First-principles data

Compound; Space group; Case; observed; Functional; Remark; Result
GeSi9; I-4; B substituting for Si (site 1 of 3), 1 in 27; -; DFT (LDA); -; "calculated width of the largest electronic gap close to EF 0.460 eV; calculated energy gap between occupied and unoccupied states 0.000 eV"
ordered NiGe0.5Si0.5; Pmn21; (100) surface, t_film = 3.4 Å; -; RPBE; -; near-Fermi-level density of states (DOS, window half-width ≈ 0.2 eV) 0.688 states/eV per atom
ordered Sc0.75Ga0.25N; I4/mmm; (100) surface, t_film = 6.7 Å; -; DFT-PBE; -; surface energy per unit area 1.03 J/m2
Heusler VMn2Al; Fm-3m; -; saturation moment per atom = 0.475 μB (4.2 K, magnetisation); r2SCAN+rVV10; doubtful; net spin moment 0.96 μ_B/atom
PdIrGe (palladium iridium germanide); Pm; -; -; vdW-DF-C09; -; calculated electronic band gap 0.00 eV
HfZr2N3 (hafnium zirconium nitride); I4/mmm; (110) surface, t_film = 9.1 Å; -; DFT-r2SCAN; -; calculated electronic band gap 0.00 eV
P; -; Sb on a lattice site in a sheet, 12.5% Sb-doped; -; WC; doubtful; ionization potential (IP) 5.83 eV
SnSSe; P63mc; 2D slab, 2-layer stack; -; DFT (LDA); doubtful; ionization potential (IP) 6.48 eV
YGaAl2O6; R32; -; -; DFT-PBE; -; V/N 10.6 Å³ per atom
ordered In0.75Ga0.25Se0.5S0.5; P3m1; at a (0001) biaxial strain of -3%; -; PBE+D3(BJ); -; "lattice parameter along the a axis 3.768 Å; lattice parameter c 16.66 Å"
Sc2GaAl3N6 (scandium gallium aluminum nitride); Cm; neutral vacant Sc site (site 1 of 2), 36-atom supercell; -; DFT-PBEsol; doubtful; total spin moment ms of the cell 3 μ_B
La4N2Se3; Pnnm; (100) surface, 7.2 Å film; -; DFT-PBE; -; ionization potential (IP) 5.03 eV